Computed values

Task: estimate the r²SCAN result for Ba2RhH5 (I4mm).
Answer: average volume per atom 16 Å^3/atom

Q: What does r²SCAN+rVV10 give for BaCuScTe3 (Cmcm, no. 63)?
A: The average volume per atom is 29 Å^3/atom.

Q: What does PBE give for orthorhombic CsPbBr3 (Pnma, no. 62)?
A: The average volume per atom is 40 Å^3/atom.
When it is measured, the volume is 39.66 Å³/atom (293 K, diffraction).

Q: What does PBE give for RbWF6 (P42/mcm, no. 132)?
A: The average volume per atom is 20 Å^3/atom.

Task: estimate the r²SCAN result for AgAl3Te5 (P21, no. 4).
Answer: average volume per atom 32 Å^3/atom

Task: estimate the r²SCAN+D4 result for SBr4 (P-43m).
Answer: average volume per atom 34 Å^3/atom

Q: What does r²SCAN give for Hf3Ni2IrAl3 (P-62m)?
A: The average volume per atom is 16 Å^3/atom.

Task: estimate the r²SCAN result for Nb3Mo3Ir2 (R32, no. 155).
Answer: average volume per atom 16 Å^3/atom

Q: What does r²SCAN give for RbFeCrSe2 (I-4m2, no. 119)?
A: The average volume per atom is 24 Å^3/atom.

Task: estimate the r²SCAN result for CsLi2BS3 (Pmmn, no. 59).
Answer: average volume per atom 21 Å^3/atom
As measured, CsLi2BS3 (Pnma) has a volume of 23.10 Å³/atom (diffraction).

Q: What does r²SCAN give for Mo2BH (I4/mcm, no. 140)?
A: The average volume per atom is 10 Å^3/atom.

Task: estimate the r²SCAN result for Cl4O3 (P-1, no. 2).
Answer: average volume per atom 23 Å^3/atom